First-principles data

Calculations on rhombohedral Ga₃AlN₃P (space group No. 160) with r2SCAN yield a computed lowest direct bandgap of 0.458 eV.

Calculations on triclinic In₂SnTe₅ (space group No. 1) with HISS yield a computed lowest direct bandgap of 1.630 eV.

Calculations on hexagonal BaZnBO₃F (space group No. 174) with HSE06 yield a computed lowest direct bandgap of 6.098 eV.

With HSE06, we obtain for MgCd3Zn2O6 (space group P3m1) a computed lowest direct bandgap of 1.401 eV and a harmonic mean of the directional hole effective masses of 0.870 m0.

With evGW0@r2SCAN, we obtain for half-Heusler NbRhSn a computed lowest direct bandgap of 1.601 eV.

With M11-L, we obtain for orthorhombic Be₂PN₃ (space group No. 36) (at 2.5 GPa) a computed lowest direct bandgap of 5.690 eV.

Calculations on monoclinic barium sulfite (BaSO₃) (space group No. 11) with GLLB-SC yield a computed lowest direct bandgap of 7.289 eV.

Calculations on tetragonal ZnGa₆SiN₈ (space group No. 111) with HISS+SOC yield a computed lowest direct bandgap of 3.898 eV.

Calculations on trigonal NaGeSb (space group No. 156) with HSE06 yield a computed lowest direct bandgap of 1.041 eV and a harmonic mean of the directional hole effective masses of 0.318 m0.

With HSE06, we obtain for monoclinic palladium diphosphide (PdP₂) (space group No. 15) a computed lowest direct bandgap of 1.378 eV.

Calculations on rhombohedral BeCd₃ZnTe₅ (space group No. 160) with r2SCAN yield a computed lowest direct bandgap of 1.349 eV.

Calculations on trigonal mercury selenide (HgSe) (space group No. 154) (-1.5% uniaxial strain along [1-100]) with LDA yield a computed lowest direct bandgap of 0.534 eV. In the lab, unstrained HgSe (F-43m) shows a band gap of 0.0 eV (zero-gap material).

Calculations on tetragonal Ga₂AlBN₄ (space group No. 111) (+1.5% biaxial strain in the (001) plane) with DD-r2SCANH yield a computed lowest direct bandgap of 4.656 eV.

With HSE06, we obtain for trigonal BaCu₂S₂ (space group No. 164) a computed lowest direct bandgap of 2.102 eV. When BaCu2S2 (α, Pnma) is measured, the band gap is 2.3 eV.

With EV93, we obtain for rhombohedral Cd₄ZnSe₂Te₃ (space group No. 160) a computed lowest direct bandgap of 0.879 eV.

With evGW0@r2SCAN, we obtain for monoclinic ZrSSe (space group No. 11) a computed lowest direct bandgap of 1.749 eV.

With TPSSh, we obtain for rhombohedral lead scandium niobate (Pb₂ScNbO₆) (space group No. 148) a computed lowest direct bandgap of 3.572 eV. In experiments on Pb2ScNbO6 (alloy, Pm-3m), the band gap is 3.2 eV (optical absorption edge).

With DSH, we obtain for SiO2 (space group P1) a computed lowest direct bandgap of 11.09 eV. Measurements on SiO2 (P42/mnm) find an optical gap of 8.75 eV (single crystal, 290 K, optical absorption threshold).

With HSE06, we obtain for rhombohedral Cd₆ZnSe₃Te₄ (space group No. 160) a computed lowest direct bandgap of 1.053 eV.

Calculations on trigonal W₃MoSe₂Te₆ (space group No. 156) (-1.2% uniaxial strain along [1-100]) with HSE06 yield a computed lowest direct bandgap of 0.651 eV.

With HSE06, we obtain for rhombohedral MgHg₂ZnSe₄ (space group No. 160) (+0.8% uniaxial strain along [0001]) a computed lowest direct bandgap of 0.919 eV.

With LDA, we obtain for InS (space group R-3m) (+3% shear strain between [11-20] and [0001]) a computed lowest direct bandgap of 0.636 eV. In experiments on unstrained InS (Pnnm), the smallest direct gap is 2.45 eV (single crystal, 290 K, electroreflectance).

With HSE06, we obtain for orthorhombic-I HfO2 (space group Pbca) a computed lowest direct bandgap of 6.147 eV. In the lab, HfO2 (monoclinic, P21/c) shows a smallest direct gap of 5.61 eV (powder, 300 K, diffuse reflectance).

With PBEsol, we obtain for monoclinic Ba₂BiNbO₆ (space group No. 12) (+1.6% uniaxial strain along [001]) a computed lowest direct bandgap of 1.954 eV. When Ba2BiNbO6 (double perovskite, R-3) is measured, the smallest direct gap is 3.24 eV (film, UV-vis transmission and reflection).